Calculated properties

| Formula | Symmetry | System | Functional | Remark | Result | measured |
|---|---|---|---|---|---|---|
| SbSBr | - | ultrathin sheet | DFT (LDA) | - | calculated direct gap Eg,dir 0.734 eV | - |
| Pt2AgZn | Pmmm | +1% biaxial strain in the (100) plane | PET-MAD-S 1.6 (machine-learned potential) | - | atomic volume 15.5 Å³ per atom | - |
| WMoTe4 | - | ultrathin sheet, strained +1.5% along both in-plane axes | Stillinger-Weber (force field) | - | minimum optical phonon frequency ω_min at the Γ point (imaginary modes negative) 87.44 cm^-1 | - |
| HfSeTe | - | ultrathin sheet, strained +3% along both in-plane axes | MACE-MPA-0 (machine-learned potential) | without LO-TO splitting | highest-frequency Γ mode without LO–TO splitting 185 cm^-1 | - |
| cubic BaPbO3 | Pm-3m | - | DFT-PBE | doubtful | DOS near EF (about ±0.2 eV) 0.093 states/eV per atom | - |
| HfSi3C2Ge2 | Pm, monoclinic | - | DFT-r2SCAN | - | DOS near EF (about ±0.2 eV) 0.240 states/eV per atom | - |
| FeCoPt2 | F-43m | - | PET-OMat-S (machine-learned potential) | without LO-TO splitting | highest-frequency Γ mode without LO–TO splitting 176 cm^-1 | - |
| gray tin (Sn) | - | at p = 6 GPa | DFT-PBE | - | atomic volume 32.6 Å³ per atom | Sn (Fd-3m) at ambient pressure: volume = 34.19 Å³/atom (diffraction) |
| Ag2CO3 | P21/m | -2.4% uniaxial strain along [010], other dimensions held | DFT-r2SCAN | - | conduction-band effective mass 0.76 m_0 | - |
| MgZn2O3 | Imm2 | - | DFT-PBE | - | calculated E_gap 1.42 eV | MgZn2O3 (alloy, P63mc): band gap = 3.99 eV (film, optical transmission) |
| TiZnO2Cl2 | Pmm2, orthorhombic | - | DFT (LDA) | doubtful: it includes the strain energy of another functional's geometry | formation enthalpy -2.20 eV atom⁻¹ | - |
| TaCuO3 | Cmcm, orthorhombic | - | PW91 | doubtful: it relaxed to a cell whose proportions differ from the given one's by over 8% | hole effective mass (harmonic mean over directions) 2.676 m_0 | - |
| C15 ZrMo2 | Fd-3m | - | DFT-PBE | - | DOS near EF (about ±0.2 eV) 0.569 states/eV per atom | - |
| Si5C4Ge | I-4, tetragonal | - | DFT-PBE | doubtful | conduction-band effective mass 0.25 m_0 | - |
| Zn3Mg4O7 | Cm, monoclinic | ε_[001] = +1.5%, uniaxial | SevenNet-l3i5 (machine-learned potential) | - | total energy per atom referenced to zero strain 1.678 meV/atom; tension-positive uniaxial stress 3.673 GPa | - |
| ZrHfGe2Si2 | C2, monoclinic | - | rSCAN | doubtful: it includes the strain energy of another functional's geometry | formation enthalpy -0.49 eV atom⁻¹ | - |
| BN | P-6m2, hexagonal | - | r2SCAN+rVV10 | - | B0 146 GPa | BN (cubic, F-43m): bulk modulus = 369 GPa |
| BiSb3S6 | R3m, rhombohedral | - | PBE+D3(BJ) | doubtful: the gap is so narrow that the bands may be inverted | conduction-band effective mass 0.19 m_0 | - |
| ZnB4Pb | Pmmm | - | DFT-r2SCAN | - | DOS near EF (about ±0.2 eV) 0.243 states/eV per atom | - |
| HgZn3Se2Te2 | Pmm2 | +1.5% uniaxial strain along [100], other dimensions held | PET-MAD-S 1.6+D3(BJ) (machine-learned potential) | - | total energy per atom referenced to zero strain 1.616 meV/atom; tension-positive uniaxial stress 1.273 GPa | - |
| ilmenite-type LiAsO3 | R-3, rhombohedral | - | HSE06@PBE | - | calculated direct gap Eg,dir 5.689 eV | - |
| MoW2Si6 | C222, orthorhombic | [001], [010] shear strain component = +4.5% | DFT-HSE06 | - | calculated direct gap Eg,dir 1.076 eV | - |
| CuAlTi2O6 | R3 | - | DFT-PBE | - | atomic volume 10.1 Å³ per atom | - |
| L12 FePd3 | Pm-3m | +2.4% biaxial strain in the (110) plane, other dimensions held | DFT-PBEsol | - | average nearest-neighbor distance ⟨dNN⟩ 2.705 Å; shortest center-to-vertex distance in the Fe coordination polyhedron 2.705 Å; distance from Fe to its farthest first-shell neighbor 2.770 Å | - |
| NbTiO4 | I-4m2, tetragonal | - | DFT-PBEsol | - | net magnetization 0.11 μB/atom | - |
| MgCaSrBaSi2O8 | P3m1, trigonal | ε_[0001] = +1.5%, uniaxial | PET-OMAD-S (machine-learned potential) | - | total energy per atom referenced to zero strain 1.914 meV/atom; tension-positive uniaxial stress 3.150 GPa | - |
| matlockite-type SrFCl | - | - | DFT-PBE | - | calculated density 3.852 g/cc; average nearest-neighbor distance ⟨dNN⟩ 2.721 Å; lattice parameter a 4.166 Å; c lattice constant 7.056 Å; average Sr-site bond length (4 nearest neighbors) 2.517 Å | a = 4.126, c = 6.958 Å |
| 2H-Ge | - | [11-20], [0001] shear strain component = +1.2% | DFT-PBEsol | - | total energy per atom referenced to zero strain 0.375 meV/atom; τ_shear 0.434 GPa | - |
| SbB2N3 | P3m1, trigonal | - | WC | doubtful: it includes the strain energy of another functional's geometry | formation enthalpy 0.01 eV atom⁻¹ | - |
| NiAs-type SnPt | P6_3/mmc, hexagonal | - | DFT (LDA) | - | DOS near EF (about ±0.2 eV) 0.371 states/eV per atom; average electron speed at the Fermi level 9.557 10⁵ m/s | - |
| Bi2OSeTe | R3m, rhombohedral | - | PBE+D3 | doubtful: it includes the strain energy of another functional's geometry | formation enthalpy -0.46 eV atom⁻¹ | - |
| cubic TaC | - | - | DFT-PBEsol | - | atomic volume 10.9 Å³ per atom | volume = 11.04 Å³/atom (diffraction) |